Calculated properties

| Crystal | Space group | System | experiment | Functional | Remark | Calculated band-gap energy [eV] |
|---|---|---|---|---|---|---|
| monoclinic ordered W0.75Mo0.25Se1.25Te0.75 | No. 6 | - | - | B3LYP | doubtful: the step to a band edge, which was taken from another method's bands, may not hold here | 1.55 |
| Y2Zr2O5Se2 | I4/mmm | at 4 GPa | - | r2SCAN | - | 2.05 |
| PbGeSSe | Pm | -1.2% biaxial strain in the (001) plane | - | rev-vdW-DF2 | - | 0.56 |
| monoclinic Pb3Zr2TiO9 | No. 6 | (010)-plane biaxial strain: +1.6% | - | PBEsol | - | 2.50 |
| rhombohedral ordered PbS0.75Se0.25 | No. 166 | (0001)-plane biaxial strain: -1% | - | PBEsol | doubtful: the gap is so narrow that the bands may be crossed or inverted | 0.02 |
| orthorhombic GeSi5 | No. 44 | uniaxially strained by +3% along [001], zero transverse strain | - | HSE06@PBE | - | 0.99 |
| trigonal LiMo3S6 | No. 164 | - | - | LAK | - | 0.00 |
| Janus SnSSe | - | at 4 GPa | SnSSe (alloy, P-3m1): band gap = 1.59 eV (nanostructure, diffuse reflectance) | LDA | - | 0.22 |
| wurtzite CdS | P63mc | - | band gap = 2.45 eV (wurtzite, direct) | GW (G0W0@PBE) | - | 2.22 |
| cubic Ba3GeS4 | No. 221 | - | - | PBEsol | - | 1.18 |
| rhombohedral ordered Mg0.5Zn0.5O | No. 166 | - | Mg0.5Zn0.5O (alloy, P63mc): band gap = 4.5 eV (film) | GW (G0W0@PBE) | - | 4.19 |
| Ge2CO6 | C222 | - | - | AM05 | - | 3.07 |
| hexagonal Ta2CrN3 | No. 189 | - | - | LAK | - | 0.00 |
| Ga2AlAs3 | Imm2 | +1.5% biaxial strain in the (001) plane, other dimensions held | - | HSE06@PBE | - | 1.39 |
| orthorhombic AlB3N2P2 | No. 25 | - | - | rev-vdW-DF2 | - | 0.53 |
| BiIn2SbTe6 | - | 2D sheet, uniaxial ε = +1% along the shortest lattice translation | - | PBE | doubtful: the gap is so narrow that the bands may be crossed or inverted | 0.04 |
| chalcopyrite magnesium silicon arsenide | - | - | optical gap = 1.83 eV (at an unstated temperature) | HSE06@PBE | - | 1.84 |
| tetragonal aurous bromide | No. 141 | - | - | r2SCAN | - | 2.24 |
| orthorhombic ordered Hf1.5Zr1.5AlN | No. 38 | - | - | LDA | - | 0.00 |
| GaAlO3 | Cm | -1.6% biaxial strain in the (001) plane | GaAlO3 (alloy, R-3c): band gap = 6.45 eV (film, XPS energy-loss onset) | vdW-DF-C09 | - | 3.00 |
| trigonal SnSi5C6 | No. 156 | - | - | LDA | - | 0.73 |
| A-type gadolinium(III) oxide | - | (0001)-plane biaxial strain: +1% | unstrained Gd2O3 (Ia-3): band gap = 5.6 eV | HSE06 | doubtful: the k-points may have missed a band edge, or a crossing of bands | 5.56 |
| orthorhombic disodium peroxide | No. 71 | (010)-plane biaxial strain: -1.2% | - | GW (G0W0@PBE) | - | 5.03 |
| K2NaFeF6 | Fm-3m | - | - | HSE06 | - | 5.14 |
| K3Cd2Cl7 | I4/mmm | - | - | HSE06 | - | 3.83 |
| wurtzite AlN | P63mc | +1.2% biaxial strain in the (0001) plane | unstrained AlN (wurtzite, P63mc): band gap = 6.0 eV (300 K) | GW (G0W0@PBE) | - | 5.69 |
| monoclinic Cd5ZnSSe5 | No. 6 | - | - | PBE | - | 0.51 |
| GaNbO4 | P21/c | - | - | HSE06@PBE | - | 3.88 |
| NdLaSe6 | - | 2D sheet | - | HSE06 | - | 0.00 |
| Zr2HfCN2 | P3m1 | - | - | r2SCAN | - | 0.00 |
| Ba2YNbO6 | Fm-3m | - | band gap = 3.8 eV (powder, diffuse reflectance) | GW (G0W0@PBE) | - | 4.51 |
| wurtzite gallium monophosphide | No. 186 | under uniaxial strain of +0.8% in the [11-20] direction | GaP (P63mc): band gap = 2.19 eV (nanostructure, film, 10 K, photoluminescence excitation) | PBE0@PBE | - | 2.72 |